Calculations on diiridium trisulfide (Ir2S3) in Pbcn with rVV10 yield an E_form of -0.4 eV/atom. Measurements on Ir2S3 (Pbcn) find a formation enthalpy of -56 kcal/mol (298 K).
Calculations on huanzalaite (magnesium wolframate) (r2SCAN-optimized structure) with DD-r2SCANH with spin-orbit coupling yield a calculated Eg of 5.9 eV. In the lab, it shows a band gap of 4.95 eV (77 K, excitation threshold of thermally stimulated luminescence).
Calculations on hexagonal chromium(I) hydride in P63/mmc with r2SCAN+D3 yield a volume per atom of 8 Å³ per atom.
With optB86b-vdW, we obtain for bismuth silicon oxide (Bi12SiO20) in I23 an a of 10.122 Å. In the lab, it shows a = 10.1 Å (cubic, single crystal).